{"compound": "Al4BaS4Se4Sr", "space_group": "No. 21", "method": "HSE12s", "calculated band gap [eV]": 4.4}
{"compound": "Ge5SSe2Te2", "space_group": "No. 160", "method": "HSE12s+SOC", "calculated band gap [eV]": 0.5}
{"compound": "BaPd2", "space_group": "No. 191", "method": "DFT-HSE06", "calculated band gap [eV]": 0.0}
{"compound": "AlBiGaP", "space_group": "No. 25", "system": "at the lattice parameters of GaAlPSb", "method": "DFT-HSE06", "calculated band gap [eV]": 0.5}
{"compound": "Br2Cl4Cs2Se", "space_group": "No. 139", "system": "(001) in-plane biaxial strain of +3%, no out-of-plane cell relaxation", "method": "DFT-HSE06", "calculated band gap [eV]": 3.0}
{"compound": "CsF3Li2", "space_group": "No. 139", "method": "DFT-r2SCAN", "calculated band gap [eV]": 8.2}
{"compound": "BCuHg2S4", "space_group": "No. 82", "system": "uniaxially strained by +0.75% along [100]", "method": "HSE12s", "calculated band gap [eV]": 1.4}
{"compound": "CoAsO4", "space_group": "C2/m", "system": "-1.2% biaxial strain in the (100) plane", "method": "r2SCAN+rVV10", "calculated band gap [eV]": 2.0}
{"compound": "AsCdGe2MgP3", "space_group": "No. 1", "system": "uniaxially strained by +4.5% along [010]", "method": "B1WC", "calculated band gap [eV]": 1.7}
{"compound": "LaNbSe4", "space_group": "No. 13", "method": "DFT-HSE06", "calculated band gap [eV]": 1.1}
{"compound": "SrRuRhAs2", "space_group": "I-4m2", "method": "DFT-PBEsol", "calculated band gap [eV]": 0.0}
{"compound": "Al2Pt4ScTi", "space_group": "No. 123", "method": "DFT-HSE06", "calculated band gap [eV]": 0.0}
{"compound": "AlBGa2P4", "space_group": "No. 156", "method": "r2SCAN+SOC", "calculated band gap [eV]": 0.9}
{"compound": "AgCNS", "space_group": "No. 160", "system": "uniaxial ε_[1-100] = +1.5%, ε⊥ = 0", "method": "DFT-HSE06", "calculated band gap [eV]": 3.4, "measured": "AgCNS (C2/c): band gap = 3.4 eV (powder, nanostructure, diffuse reflectance)"}
{"compound": "CaN3Ti2", "space_group": "No. 71", "method": "LDA (VWN)", "calculated band gap [eV]": 0.0}
{"compound": "Al2AsP", "space_group": "No. 156", "method": "DFT-HSE06", "calculated band gap [eV]": 2.4}
{"compound": "CsLiSe2Zn", "space_group": "No. 119", "system": "at the lattice parameters of CsLiZnS2", "method": "DFT-HSE06", "calculated band gap [eV]": 3.4}
{"compound": "IrLiPbZr", "space_group": "No. 216", "system": "at the lattice parameters of LiZrIrSn", "method": "DD-PBE0", "calculated band gap [eV]": 1.8}
{"compound": "LiAgGa2S4", "space_group": "I-42m", "method": "DFT-r2SCAN", "calculated band gap [eV]": 1.9}
{"compound": "BeO2Rb2", "space_group": "No. 139", "method": "DFT (LDA)", "calculated band gap [eV]": 2.7}
{"compound": "NbNi2", "space_group": "P6/mmm", "system": "at 12 GPa", "method": "DFT-HSE06", "calculated band gap [eV]": 0.0}
{"compound": "AlNiO3", "space_group": "No. 148", "method": "SOGGA", "calculated band gap [eV]": 0.0}
{"compound": "Hg2PbS4Zn", "space_group": "No. 25", "method": "PBE0", "calculated band gap [eV]": 2.0}
{"compound": "TaPd2", "space_group": "Immm", "system": "+2.4% biaxial strain in the (001) plane", "method": "DFT-r2SCAN", "calculated band gap [eV]": 0.0}